Calculated properties

## CaSO₄·2H₂O gypsum
r²SCAN results
mean atomic volume: 10.2 Å³ per atom
measured: volume = 10.28 Å³/atom (diffraction)

## hexagonal Cs₆AuO₂Cl (#187)
r²SCAN results
magnetic moment: 0.00 μ_B/atom